formula  symmetry  expt.  functional  remark  result
TaNbCSe2  C2/m  -  r²SCAN+D3(BJ)  -  lattice constant a 18.21 Å; lattice constant b 3.319 Å; lattice constant c 5.754 Å; density 8.522 g/cm³; mean distance to the nearest neighbour 2.384 Å; β of the conventional cell 95.97 °
Fe2Rh4SnPb  Cmmm  -  r2SCAN  -  density 11.53 g/cm³; mean distance to the nearest neighbour 2.723 Å; lattice constant a 5.874 Å; lattice constant b 7.080 Å; lattice constant c 5.884 Å; mean distance from Sn to its 12 nearest neighbours 2.790 Å
Rb2Li2SiO4  C2/m  -  PBEsol  -  calculated band gap 3.6 eV
rhombohedral LaFeO3  R-3c  LaFeO3 (Pnma): formation enthalpy -1374 kJ/mol (298 K)  vdW-DF-cx  doubtful  formation energy -2.8 eV/atom